Simulation summary

Ti4AuInC2 (P-6m2) by MS2 => average volume per atom 14.3 Å³ per atom
CsBiIn2Br6 (R3) by HISS => average volume per atom 42.7 Å³ per atom
chalcopyrite CdGeP₂ by PET-MAD-S 1.6 (machine-learned potential) => average volume per atom 22.5 Å³ per atom [measured: volume = 22.15 Å³/atom (diffraction)]
BaSr3O4 (Pm-3m), -1% biaxial strain in the (001) plane by HSE06 => average volume per atom 18.0 Å³ per atom
triclinic Mg₂Cd₂Zn₂SeS₅ (No. 1) by SevenNet-l3i5 (machine-learned potential) => average volume per atom 23.6 Å³ per atom
MgSiO3 (C2/m) by optB88-vdW => average volume per atom 10.2 Å³ per atom [measured: MgSiO3 (Pbca): volume = 10.43 Å³/atom (diffraction)]
L12 ScRh₃ by BEEF-vdW => average volume per atom 15.3 Å³ per atom [measured: volume = 14.93 Å³/atom (diffraction)]
hexagonal RuW₃CN₃ (No. 187) by SCAN => average volume per atom 10.1 Å³ per atom